{"compound": "trigonal Al₂AsSb", "space_group": "P3m1, No. 156", "system": "under uniaxial strain of +2% in the [0001] direction", "method": "PET-OMat-S+D3(BJ) (machine-learned potential)", "volume per atom [Å3/atom]": 26}
{"compound": "trigonal Y₃Sc₂GaN₆", "space_group": "P3m1, No. 156", "method": "PET-OMAD-S (machine-learned potential)", "volume per atom [Å3/atom]": 12}
{"compound": "trigonal MgZn₃O₄", "space_group": "P3m1, No. 156", "system": "biaxially strained by -2.4% in the (0001) plane", "method": "rigid-ion Morse (force field)", "volume per atom [Å3/atom]": 12}
{"compound": "triclinic Sr₂CrN₃", "space_group": "P-1, No. 2", "system": "under an applied pressure of 12 GPa", "measured": "Sr2CrN3 (P-1) at ambient pressure: volume 15.60 Å³/atom (173 K, diffraction)", "method": "GGA-PBEsol", "volume per atom [Å3/atom]": 14}
{"compound": "In3BP4", "space_group": "P-43m", "method": "PBE+D3", "volume per atom [Å3/atom]": 22}
{"compound": "trigonal Cd₂AsCl", "space_group": "P3m1, No. 156", "system": "under an applied pressure of 4.5 GPa", "method": "GGA-PBEsol", "volume per atom [Å3/atom]": 24}
{"compound": "monoclinic CoAu₂Ag", "space_group": "C2/m, No. 12", "system": "under uniaxial strain of +1.6% in the [100] direction", "method": "PET-OMat-S (machine-learned potential)", "volume per atom [Å3/atom]": 16}
{"compound": "YRe2SiC", "space_group": "Cmcm", "method": "GGA-PBE", "volume per atom [Å3/atom]": 16}
{"compound": "W2CoAl5", "space_group": "P4/mmm", "system": "+1% uniaxial strain along [100]", "method": "MACE-MPA-0 (machine-learned potential)", "volume per atom [Å3/atom]": 14}
{"compound": "trigonal SnPb₂Si₃Ge₆", "space_group": "P31m, No. 157", "system": "biaxially strained by -2.4% in the (0001) plane", "method": "r²SCAN", "volume per atom [Å3/atom]": 25}
{"compound": "MgTiO3", "space_group": "I4/mcm", "measured": "MgTiO3 (R-3): volume 10.26 Å³/atom (diffraction)", "method": "rigid-ion Morse (force field)", "volume per atom [Å3/atom]": 11}
{"compound": "cubic CaF₂", "measured": "volume 13.59 Å³/atom (diffraction)", "method": "CHGNet 0.3.0 (machine-learned potential)", "volume per atom [Å3/atom]": 14}